Calculated properties

Be2Zn2Se3S (Cm, #8) | r2SCAN | lattice constant a: 12.53 Å | lattice constant b: 3.756 Å | lattice constant c: 6.571 Å | density: 4.552 g/cm³ | mean distance to the nearest neighbour: 2.245 Å | β of the conventional cell: 99.77 °
YbWF6 (Fm-3m) | OFR2 | density of states within about 0.2 eV of the Fermi level: 1.796 states/eV per atom
Ta5Ti3C4 (Cm, #8) | PBEsol (remark: doubtful: the cell and its end members may not have kept one structure) | energy of mixing from Ti2C and Ta2C in the P-3m1 structure: 5.773 meV/atom
NaAu3ZrSe4 (P-43m) | PET-OMat-S+D3(BJ) (machine-learned potential) | longitudinal speed of sound in a polycrystal: 2.590 km/s | transverse speed of sound in a polycrystal: 0.731 km/s | elastic Debye temperature: 83.57 K
SrV2O6 (C2/m, #12) | CHGNet 0.3.0 (machine-learned potential) | volume: 17.4 Å³/atom; vs lab value: SrV2O6 (Pnma): volume 12.49 Å³/atom (diffraction)
HfAuIn (F-43m, #216) | LDA | volume: 21.0 Å³/atom
CrFe2Si (I4/mmm, #139) | PBEsol+DMFT | largest lasting moment of a d shell in the paramagnet: 1.239 μB | largest instantaneous moment of a d shell: 2.235 μB | mass enhancement of the quasiparticles: 2.238
CsCaP (P4/nmm), at 8 GPa | PBEsol | volume: 27.1 Å³/atom
Tl2HSBr (P4mm, #99) | HSE06 | formation energy: -0.52 eV/atom
Hf2PtS5Se (P3m1, #156), uniaxial strain ∥ [1-100]: +2%, transverse dimensions constant | rVV10 (remark: without LO-TO splitting) | highest zone-center phonon frequency: 313 cm-1
BaSrAsI (R3m, #160), (11-20) biaxial strain, ε = +1.6% | DD-RSH-CAM | calculated band gap: 2.55 eV
HfTiNbAu (P4mm, #99) | PBEsol | calculated band gap: 0.00 eV
InGa5BAs7 (R3m, #160) | LDA | formation energy: -0.15 eV/atom
NaAlAsH (P63mc), +2% uniaxial strain along [11-20], other dimensions held | PBEsol | lowest optical phonon at the zone centre (negative if imaginary): 55.79 cm⁻¹ | mean electronic relative permittivity: 6.720 | long-wavelength refractive index (mean over directions): 2.592
VW (Fd-3m, #227) | PBEsol | bulk modulus: 260 GPa
MgSiSb2 (Pna2_1, #33) | r2SCAN | lowest optical phonon at the zone centre (negative if imaginary): 43.41 cm⁻¹ | mean electronic relative permittivity: 10.66 | long-wavelength refractive index (mean over directions): 3.265
delta-WN (P-6m2), +2% biaxial strain in the (10-10) plane | r2SCAN+SOC | density of states within about 0.2 eV of the Fermi level: 0.540 states/eV per atom | mean Fermi velocity: 6.543 10⁵ m/s
K2NaAgF6 (Fm-3m, #225) | PBEsol (remark: doubtful: a missing or small moment may come from starting with too little spin, or none) | lowest optical phonon at the zone centre (negative if imaginary): -72.82 cm⁻¹
In2S3 (C2/m), +3% biaxial strain in the (001) plane, other dimensions held | r2SCAN (remark: without LO-TO splitting) | highest zone-center phonon frequency: 301 cm-1; vs lab value: unstrained In2S3 (tetragonal defect spinel, I41/amd): highest zone-centre phonon 367 cm⁻¹ (Raman scattering)
CaS3 (P-42_1m, #113) | r2SCAN | mean electron effective mass: 0.62 m_e
Mn2CoAl (F-43m), -1% uniaxial strain along [001] | r2SCAN | volume: 12.9 Å³/atom
Nb3Cu2Al (P4/mmm) | r2SCAN | density: 7.775 g/cm³ | mean distance to the nearest neighbour: 2.755 Å | lattice constant a: 2.781 Å | lattice constant c: 11.95 Å | mean distance from the Nb site to its 12 nearest neighbours: 2.793 Å
KGaGeS4 (I-4, #82) | PBEsol | lowest optical phonon at the zone centre (negative if imaginary): 70.30 cm⁻¹ | mean electronic relative permittivity: 4.982 | long-wavelength refractive index (mean over directions): 2.232 | birefringence (extraordinary less ordinary index): -0.061
FrRb2Ag3As2 (R-3m, #166) | PBEsol | lowest optical phonon at the zone centre (negative if imaginary): 41.64 cm⁻¹